Computed values

* NiSi3P4 (space group I-42m), at 4 GPa: WC volume 16.9 Å³/atom [experiment: NiSi3P4 (I-42m) at ambient pressure: volume = 17.22 Å³/atom (diffraction)]
* L12 Pt3Fe: PET-OMat-S (machine-learned potential) volume 14.9 Å³/atom [experiment: volume = 14.42 Å³/atom (diffraction)]
* tetragonal Ta2WCrN2 (space group #99): PBE volume 11.9 Å³/atom
* Mo5B6 (space group Cmmm): PBEsol volume 9.7 Å³/atom
* monoclinic Sn4GeSi7 (space group #6), -3% biaxial strain in the (001) plane: GFN1-xTB (tight binding) volume 24.2 Å³/atom
* SrGaGeH (space group P3m1): PBE volume 19.7 Å³/atom
* tetragonal TiSi5N8 (space group #82): GFN1-xTB (tight binding) volume 10.4 Å³/atom
* orthorhombic NbW2MoSe8 (space group #25), -2.25% biaxial strain in the (010) plane: PBE+D3(BJ) volume 19.4 Å³/atom
* orthorhombic In7P6As (space group #44), -0.5% uniaxial strain along [001]: PBE volume 26.8 Å³/atom
* cubic Cs2AuAgCl6 (space group #225): PBEsol volume 26.2 Å³/atom [experiment: volume = 28.53 Å³/atom (diffraction)]
* tetragonal GaVS2Se2 (space group #115): PBE+D3(BJ) volume 23.6 Å³/atom
* Ru4PdNi3Si4 (space group Pm), +1% uniaxial strain along [010]: PET-OMat-S (machine-learned potential) volume 12.7 Å³/atom